## AgAlS₂ (silver thioaluminate) [P3m1, trigonal], ε_[112̄0] = +1%, uniaxial
WC results
average volume per atom: 18 Å³ per atom
experiment: unstrained AgAlS2 (P3m1): volume 18.14 Å³/atom (diffraction)

## Cu2 Ga1 Mn1 [P4/mmm, tetragonal]
DFT (LDA) results
remark: not the ground state; doubtful: it relaxed to a cell whose proportions differ from the given one's by over 8%
average volume per atom: 12 Å³ per atom

## Ga3Al5PAs7 [Pm]
DFT-PBEsol results
average volume per atom: 23 Å³ per atom

## Pd1 Pt5 [C2/m, monoclinic], ε_[010] = -0.75%, uniaxial
DFT-PBEsol results
average volume per atom: 15 Å³ per atom

## Ba2 Cd1 S3 [Pnma, orthorhombic]
BLYP results
average volume per atom: 30 Å³ per atom
experiment: volume 27.77 Å³/atom (diffraction)

## Ba2Cu2Cd2Te5 [P1], at 0.5 GPa
DFT-PBEsol results
average volume per atom: 30 Å³ per atom

## Ag1 Al3 Pr1 [I4mm, tetragonal], -0.75% biaxial strain parallel to (100)
hybrid DFT (HSE06) results
average volume per atom: 20 Å³ per atom

## Ni1 Pt1 Si4 Zr2 [Cmc2₁, orthorhombic], +0.75% biaxial strain parallel to (001)
DFT-PBEsol results
average volume per atom: 16 Å³ per atom

## Ge1 Ni3 S4 [Pc, monoclinic]
DFT (r2SCAN) results
average volume per atom: 16 Å³ per atom

## Cr1 O8 Sn2 Ta1 [Immm, orthorhombic]
MACE-MPA-0 (machine-learned potential) results
average volume per atom: 12 Å³ per atom

## Cu3Mg [Pm-3m]
hybrid DFT (HSE06) results
average volume per atom: 14 Å³ per atom

## Cd1 Hg2 Te5 Zn2 [R3m, rhombohedral]
hybrid DFT (HSE06) results
average volume per atom: 33 Å³ per atom